First-principles data

Calculations on NpBr3 [P63/m] (+1.6% biaxial strain in the (0001) plane) with HSE yield a mean atomic volume of 31.0 Å3/atom. In experiments on unstrained NpBr3 (P63/m), the volume is 29.73 Å³/atom (diffraction). Calculations on LiLuO<sub>2</sub> [P6<sub>3</sub>/mmc] with r²SCAN yield a mean atomic volume of 14.3 Å3/atom. With GGA-PBEsol, we obtain for GaLa<sub>2</sub>Pd<sub>4</sub>Pt<sub>2</sub> [C2/m] a mean atomic volume of 18.5 Å3/atom. Calculations on Fe6In2SnPb3 [Imm2] (at 6 GPa) with GGA-PBEsol (remark: not the ground state) yield a mean atomic volume of 17.2 Å3/atom. With r²SCAN, we obtain for LaY4 [R-3m] a mean atomic volume of 33.9 Å3/atom. Calculations on Co<sub>4</sub>FeIn<sub>5</sub> [P4/mmm] (uniaxial strain ε = +0.8% along [110]) with SevenNet-l3i5 (machine-learned potential) yield a mean atomic volume of 15.6 Å3/atom. Calculations on TeZn [P6<sub>4</sub>22] with PBE0 yield a mean atomic volume of 26.0 Å3/atom. In experiments on TeZn (F-43m), the volume is 28.22 Å³/atom (diffraction). Calculations on As<sub>2</sub>CaFeO<sub>6</sub> [R3] with r²SCAN yield a mean atomic volume of 14.4 Å3/atom. Calculations on Mo<sub>13</sub>Nb<sub>3</sub> [Amm2] (at a pressure of 10 GPa) with GGA-PBEsol yield a mean atomic volume of 15.1 Å3/atom. Calculations on Cu3AsSe4 [Fmm2] with r²SCAN yield a mean atomic volume of 21.4 Å3/atom. With GGA-PBEsol, we obtain for Pb<sub>5</sub>S<sub>3</sub>SnTe<sub>3</sub> [P3m1] a mean atomic volume of 28.8 Å3/atom. With AM05, we obtain for BaCa<sub>2</sub>Sn<sub>4</sub> [Immm] a mean atomic volume of 32.1 Å3/atom. With PET-OMAD-S (machine-learned potential), we obtain for Cd4HgSTe4 [Cm] a mean atomic volume of 32.2 Å3/atom. Calculations on Ir3Co2 [Cmmm] with PET-OMat-S (machine-learned potential) yield a mean atomic volume of 13.2 Å3/atom. Calculations on Sb2AsTe [R-3m] with TM yield a mean atomic volume of 26.5 Å3/atom. Calculations on ordered In<sub>0.125</sub>Ga<sub>0.625</sub>Al<sub>0.25</sub>As [C2] (at a pressure of 4.5 GPa) with HSE yield a mean atomic volume of 22.3 Å3/atom. Calculations on CuO<sub>3</sub>Sr<sub>2</sub> [Immm] (ε<sub>biax</sub> = -1.5% in the (100) plane) with SevenNet-0 (machine-learned potential) yield a mean atomic volume of 14.6 Å3/atom. Experimentally, unstrained CuO3Sr2 (Immm) has a volume of 14.54 Å³/atom (diffraction). Calculations on Cl<sub>4</sub>InNa<sub>2</sub>Tl [Imma] with r²SCAN yield a mean atomic volume of 27.1 Å3/atom. With r²SCAN, we obtain for BaI<sub>2</sub>MgS<sub>2</sub>Sr [I4mm] a mean atomic volume of 30.9 Å3/atom. With EAM (force field), we obtain for Al<sub>6</sub>Ti [C2/m] a mean atomic volume of 16.9 Å3/atom. Calculations on AgCuHgSnTe<sub>4</sub> [I-4] (ε<sub>biax</sub> = +1.5% in the (001) plane) with r²SCAN yield a mean atomic volume of 32.6 Å3/atom. Calculations on BGa<sub>2</sub>InP<sub>4</sub> [R3m] with GFN1-xTB (tight binding) yield a mean atomic volume of 20.7 Å3/atom. With GGA-PBEsol, we obtain for Sn [C2/m] a mean atomic volume of 36.3 Å3/atom. When Sn (I41/amd) is measured, the volume is 27.06 Å³/atom (298 K, diffraction). Calculations on Al<sub>3</sub>Fe<sub>5</sub> [Cmmm] (uniaxial strain ε = +0.75% along [001]) with LDA yield a mean atomic volume of 10.8 Å3/atom.